Calculated properties

PBE gives L21 Fe2TiSi (compare: mixture) a volume in PBE of 11.51 Å³ per atom and a formation energy in PBE of -0.694 eV per atom.
PBE predicts that ZnAl2Se4 (Amm2) (compare: structure) has a volume in PBE of 24.78 Å³ per atom and a formation energy in PBE of -0.791 eV per atom. In the lab, ZnAl2Se4 (I-4) shows a volume of 23.58 Å³/atom (diffraction).